Simulation summary

V₄N₂AsSb (space group P6̄m2)
functional: HSE03
average volume per atom: 12.3 Å³/atom

hexagonal Li₃P (space group P6₃/mmc)
functional: LDA
average volume per atom: 13.9 Å³/atom
experiment: volume = 14.63 Å³/atom (167 K, diffraction)

LaCo₂Si₂ (space group Fmmm)
functional: HSE12s+SOC
average volume per atom: 15.7 Å³/atom
experiment: LaCo2Si2 (I4/mmm): volume = 16.27 Å³/atom (diffraction)

Sc3PdNi2 (space group P4/mmm)
functional: rev-vdW-DF2
average volume per atom: 16.3 Å³/atom

In₃Al₄As₇ (space group R3m)
functional: PET-OMat-S (machine-learned potential)
average volume per atom: 26.0 Å³/atom

ordered In₀.₂Al₀.₈Sb (space group I4̄m2)
functional: r²SCAN
average volume per atom: 30.5 Å³/atom

RbZn₄P₂As (space group P4/mmm)
functional: r²SCAN
average volume per atom: 21.3 Å³/atom

InGa₃Al₂P₆ (space group P3m1)
functional: PBEsol
average volume per atom: 21.1 Å³/atom